{"formula": "TaZrC2", "sg": "#12", "case": "neutral Ta vacancy defect, 32-atom host supercell", "xc": "DFT (PBEsol)", "density of states within about 0.4 eV of the Fermi level [states/eV per atom]": 0.241}
{"formula": "SrI2 (strontium diiodide)", "sg": "#166", "xc": "GW (G0W0@r2SCAN)", "calculated band gap [eV]": 5.97}
{"formula": "Ba2CoWO6", "sg": "Fm-3m", "xc": "PET-OMat-S (machine-learned potential)", "volume [Å³ per atom]": 13.9, "measured": "volume 13.33 Å³/atom (diffraction)"}
{"formula": "Ag2C2N2TeS", "sg": "#31", "xc": "M06-SX", "remark": "doubtful: it includes the strain energy of another functional's geometry", "energy of mixing from AgCNS and AgCNTe in the Pnnm structure [meV/atom]": 15.04}
{"formula": "L21 AlNi2Ta", "xc": "r2SCAN+rVV10", "density of states within about 0.2 eV of the Fermi level [states/eV per atom]": 0.547, "mean Fermi velocity [10⁵ m/s]": 3.751}
{"formula": "Si2C (disilicon carbide)", "sg": "#119", "xc": "GFN1-xTB (tight binding)", "density of states within about 0.4 eV of the Fermi level [states/eV per atom]": 0.061}
{"formula": "InRh4Ca2Sb3", "sg": "#115", "case": "neutral Sb vacancy defect (4-fold site), supercell size: 30 atoms, reference: pure elements", "xc": "MACE-MPA-0 (machine-learned potential)", "formation energy [eV]": 2.02}
{"formula": "NbRb2SeCl5", "sg": "#107", "case": "Mo substitutional on Nb, sublattice concentration 1/4", "xc": "M08-SO", "calculated widest gap near the Fermi level [eV]": 4.579, "calculated gap between filled and empty levels [eV]": 4.579, "net spin moment of the cell [μB]": 1, "largest spin moment on one atom [μB]": 1.402}
{"formula": "Sc7Y7TeSe13", "sg": "#146", "xc": "DFT (r2SCAN)", "density of states within about 0.4 eV of the Fermi level [states/eV per atom]": 0.551}
{"formula": "InCuPd6", "sg": "#123", "case": "Ag substitutional on Pd (next to 2 Cu, 2 In and 8 Pd), sublattice concentration 1/24", "xc": "HISS", "density of states within about 0.4 eV of the Fermi level [states/eV per atom]": 0.488}
{"formula": "RbSnCl3", "sg": "P21/m", "xc": "hybrid DFT (HSE06)", "calculated band gap [eV]": 3.85}
{"formula": "Sn2InAu4(010) surface", "sg": "#55", "case": "10.4 Å thick", "xc": "r2SCAN+SOC", "work function [eV]": 4.51}